First-principles data

Formula	Symmetry	Method	Remark	Result	observed
rhenium trichloride	R$\bar{3}$m, rhombohedral	revPBE	it relaxed far from the starting structure	unit-cell edge length a 10.498 Å; lattice parameter c 29.888 Å	a = 10.33, c = 20.36 Å (diffraction)
C15 Bi$_2$Cs	-	B3LYP	-	unit-cell edge length a 10.012 Å	a = 9.746 Å (C15)